* 4H-Ge (P6_3/mmc, no. 194): Tersoff (force field) cell volume per atom 23 Å3/atom [experiment: Ge (Fd-3m): volume = 22.63 Å³/atom (298 K, diffraction)]
* In2AlCu3Y3 (Amm2, no. 38), Amm2-type order, 33% pairs of dissimilar atoms: DFT (PBEsol) cell volume per atom 20 Å3/atom
* CuPtCo4 (P-6, no. 174): DFT (PBEsol) cell volume per atom 11 Å3/atom
* RhMo (P4/mmm, no. 123), -2.4% equibiaxial strain in (001): OFR2 cell volume per atom 14 Å3/atom
* Mg2Ca2SiGe (Cm, no. 8): DFT (PBEsol) cell volume per atom 23 Å3/atom
* CaSe2 (C2/c, no. 15): DFT (PBEsol) cell volume per atom 25 Å3/atom
* Zr3HfSb2As2 (P3m1, no. 156): DFT (PBEsol) cell volume per atom 22 Å3/atom
* dolomite MgCaC2O6: r2SCAN meta-GGA cell volume per atom 11 Å3/atom [experiment: volume = 10.69 Å³/atom (diffraction)]
* MoWNbSe6 (P3m1, no. 156): GFN1-xTB (tight binding) (remark: doubtful: it relaxed to a cell whose proportions differ from the given one's by over 8%) cell volume per atom 19 Å3/atom
* BaScGeF (P4/nmm): SevenNet-0 (machine-learned potential) cell volume per atom 25 Å3/atom
* ZnAg4Sc5 (P4/mmm, no. 123), under uniaxial strain of -4.5% in the [110] direction: r2SCAN meta-GGA cell volume per atom 19 Å3/atom
* Ba9Ge4O (I4/m, no. 87): r2SCAN meta-GGA cell volume per atom 36 Å3/atom